Calculated properties

crystal  symmetry  case  measured  functional  remark  result
MnFe2Co9  P4/mmm  -  -  PBEsol  -  calculated bandgap 0.00 eV
MnFePt6  P4/mmm  +1.5% uniaxial strain along [110]  -  PBEsol  -  net magnetization 1.07 Bohr magnetons per atom
Ni8CO  P4/mmm  uniaxial strain ∥ [001]: +1%  -  PBEsol  -  density of states N(E) averaged over approximately E_F ± 0.2 eV 1.350 states/eV per atom; spin polarisation in the vicinity of the Fermi level -42.34 %; maximum site-projected spin moment 0.649 μB; E(ε) − E(0) 0.981 meV/atom; applied uniaxial stress (σ > 0 for tension) 2.955 GPa
ZrI5  Cmcm  -  -  PBE+D3(BJ)  -  density of states N(E) averaged over approximately E_F ± 0.4 eV 0.522 states/eV per atom
KCoF3  P4/mmm  uniaxial ε_[100] = -3%, ε_⊥ = 0  -  AM05  -  net magnetization 0.00 Bohr magnetons per atom
fluorite TiO2  -  -  TiO2 (anatase, I41/amd): electron mass = 1 m_e (single crystal)  MS2  -  m_e* 0.85 m0
moncheite (PtTe2)  -  (10-10) plane strained biaxially by -1.5%  -  PBE  -  density of states N(E) averaged over approximately E_F ± 0.2 eV 0.416 states/eV per atom; Fermi-surface average of v_F 5.450 10⁵ m/s; E(ε) − E(0) 3.405 meV/atom; average in-plane stress (tensile positive) -1.402 GPa
Sc2O3  R-3  at a pressure of 4 GPa  Sc2O3 (cubic, Ia-3) at ambient pressure: band gap = 6.0 eV  LAK  -  calculated minimum direct energy gap 4.891 eV
Hg3SSeTe  P3m1  -  -  PBE  doubtful  single-crystal elastic constant C44 11.66 GPa; ν (Hill average) 0.368; longitudinal sound speed in the polycrystalline material 2.749 km s⁻¹; v_t (polycrystal) 1.256 km s⁻¹; θ_D from elastic constants 133.5 K
TaWNb  P3m1  -  -  PET-OMat-S (machine-learned potential)  -  lowest Γ-point phonon frequency excluding acoustic modes (imaginary reported as negative) 75.97 cm-1
CuAl2-type CrSb2  I4/mcm  spin-unpolarized  -  MS2  -  density of states N(E) averaged over approximately E_F ± 0.4 eV 0.921 states/eV per atom
Ga2PAs  P3m1  -  GaP0.5As0.5 (alloy, F-43m): smallest direct gap = 2.04 eV (polycrystal, 1e+17 carriers per cm³, 300 K, electroreflectance)  PBE0@PBE  -  calculated minimum direct energy gap 2.291 eV
Sr2PbTiO6  P4/mmm  -  -  PBE  -  ΔE_f -2.34 eV atom⁻¹
MgZnSeTe  Pmm2  (001) plane strained biaxially by +0.5%  -  PBEsol+U  -  E(ε) − E(0) 0.192 meV/atom; average in-plane stress (tensile positive) 0.263 GPa
ZrNF  P-43m  -  -  PBE  -  calculated bandgap 2.58 eV
3C-SiC  F-43m  -  smallest direct gap = 6.0 eV (cubic, 300 K)  PBE  -  calculated minimum direct energy gap 4.574 eV
wurtzite AlAs  P63mc  -  AlAs (zinc blende, F-43m): smallest direct gap = 3.03 eV (300 K)  PBE0@PBE  -  calculated minimum direct energy gap 3.118 eV
MoReTe4  Cm  -  -  PBE+D3(BJ)  -  average volume per atom 24.2 Å^3/atom
orthorhombic SiS2  Ibam  -  -  PBE+D3(BJ)  -  G_VRH 7.69 GPa; isotropic Young's modulus in the Voigt–Reuss–Hill (VRH) scheme 20.00 GPa
VCuBr2F  P2/m  -  -  r2SCAN  -  average volume per atom 20.5 Å^3/atom
BaPbHf2O6  Pmm2  -  -  SevenNet-0 (machine-learned potential)  -  average volume per atom 14.7 Å^3/atom
Ge2SiN4  Imma  +3.6% shear strain between [001] and [100]  -  PBEsol  -  calculated bandgap 2.25 eV
Sr2HfTiO6  Amm2  -1.6% biaxial strain in the (010) plane  -  SevenNet-0 (machine-learned potential)  -  E(ε) − E(0) 6.109 meV/atom; average in-plane stress (tensile positive) -4.677 GPa
InGa4AlN6  P3m1  -  -  PBE  -  average volume per atom 12.3 Å^3/atom
TaNb2  Fmmm  -2.4% (001) biaxial strain, out-of-plane dimension fixed  -  LDA  -  density of states N(E) averaged over approximately E_F ± 0.2 eV 1.416 states/eV per atom; Fermi-surface average of v_F 4.826 10⁵ m/s
Li4TiO4  Cmcm  uniaxial strain ∥ [001]: -1%  -  PBE+U  -  calculated minimum direct energy gap 5.017 eV
MgZn3O4  P3m1  +1.6% biaxial strain in the (0001) plane  Mg0.25Zn0.75O (alloy, wurtzite, P63mc): band gap = 3.8 eV (film, 300 K, optical absorption)  HSE06@PBE  -  calculated minimum direct energy gap 2.987 eV
RuNbO4  Cmmm  at a pressure of 15 GPa  -  BLYP  doubtful  maximum site-projected spin moment 0.001 μB
InGa2AlO6  Cm  (010) plane strained biaxially by +1%  -  PBE  -  lattice parameter a 12.87 Å; lattice constant b 3.122 Å; cell length c 6.022 Å; crystal density 5.312 g/cm3; mean nearest-neighbour distance 1.880 Å; shortest Al–X distance (X in the first shell) 1.778 Å
CrTiC2  R-3m  -  -  SevenNet-0 (machine-learned potential)  -  average volume per atom 9.2 Å^3/atom
Hg2Cd2S3Se  P3m1  (11-20) plane strained biaxially by -1.5%  -  r2SCAN  -  E(ε) − E(0) 2.821 meV/atom; average in-plane stress (tensile positive) -1.042 GPa
NdO2  Fm-3m  at a pressure of 4 GPa  -  PBEsol+U  -  density of states N(E) averaged over approximately E_F ± 0.2 eV 1.765 states/eV per atom; Fermi-surface average of v_F 1.623 10⁵ m/s; spin polarisation in the vicinity of the Fermi level 9.42 %; maximum site-projected spin moment 2.758 μB